With r2SCAN, we obtain for HfTiSi in #129 a (ρλ)_c of 21.86 10⁻¹⁶ Ω m². Calculations on Ru$_{7}$Pd in #229 (cell parameters taken from Fe$_{7}$Pd) with PBEsol yield a lowest zone-centre optic mode frequency (negative when imaginary) of -307.1 cm-1. Calculations on BiIn$_{2}$SbTe$_{6}$ in #8 ([100]–[010] shear strain: +2.25%) with HSE06+D3(BJ) yield an E(ε) − E(0) of 0.712 meV per atom and a τ$_{shear}$ of 0.331 GPa. Calculations on CdSiTeO$_{6}$ in #149 with HSE06 yield an E$_{f}$ of -1.65 eV/atom. Calculations on δ-Pd$_{2}$Al$_{3}$ ((11-20) in-plane biaxial strain of -1%) with PBEsol (remark: without LO-TO splitting) yield a maximum zone-center phonon frequency (no LO-TO splitting) of 352 cm-1. With PBEsol, we obtain for Hg4Zn4Se3S5 in P1 a V/N of 23.2 Å3/atom. Calculations on BaMg$_{2}$Sb$_{2}$ in #139 with sX-LDA yield a computed band gap of 0.59 eV. With r2SCAN, we obtain for Ge9C in R3m (on the lattice of Si9C) a mean nearest-neighbour distance of 2.227 Å and a mean first-shell distance at the Ge site of 2.296 Å. Calculations on Ga3AlNAs3 in Pm (+0.5% biaxial strain in the (001) plane) with GFN1-xTB (tight binding) (remark: without LO-TO splitting) yield a maximum zone-center phonon frequency (no LO-TO splitting) of 371 cm-1. Calculations on La3SbBi2 in Immm with HSE06 yield a V/N of 35.9 Å3/atom. Calculations on face-centered cubic Rh with PBEsol yield an elastic stiffness coefficient c$_{44}$ of 213.6 GPa, a Poisson's ratio from the Hill-averaged bulk and shear moduli of 0.253, a polycrystalline longitudinal sound velocity of 6.481 km s⁻¹, a transverse elastic wave velocity in the polycrystal of 3.728 km s⁻¹ and a Debye characteristic temperature from elastic data of 517.8 K. In experiments on Rh (Fm-3m), the C44 is 184 GPa (single crystal), the Poisson's ratio is 0.26 (fcc, 298 K, annealed), the longitudinal speed of sound is 6 km/s (polycrystal), the transverse speed of sound is 3470 m/s and the Debye temperature is 480 K (compiled low-temperature limit). Calculations on Sc$_{2}$CSe in #194 with mBEEF yield a D(E) averaged from about 0.2 eV below to about 0.2 eV above E$_{F}$ of 0.039 states/eV per atom.